Calculated properties

Sn2SI2 (space group C2/m); HSEsol; net spin moment: 0.00 μ_B/atom
Fe4CeB4 (space group P4_2/n); PBE; volume: 10.3 Å^3/atom
GaTi (space group Cmcm); r2SCAN; net spin moment: 0.00 μ_B/atom
FrBa2BiAt2 (space group P-3m1); r2SCAN+rVV10; net spin moment: 0.00 μ_B/atom
perovskite CrScO3; r2SCAN; site magnetic moment (max.): 2.32 Bohr magnetons; spontaneous magnetization: 0.00 T; magnetic energy difference ΔE = E_other − E_FM (lowest-energy other order): -22 meV per magnetic atom [experimental value: ordered moment 2.7 μB (for Cr, 1.5 K, neutron powder diffraction)]
Rh2ScSi (space group Fm-3m); r2SCAN; heat of formation: -0.98 eV atom⁻¹
VHf5Te2 (space group I4/mcm); r2SCAN+rVV10; heat of formation: -0.42 eV atom⁻¹
AuK5As2 (space group P6_3/mmc); HSE06; theoretical E_g^dir: 1.04 eV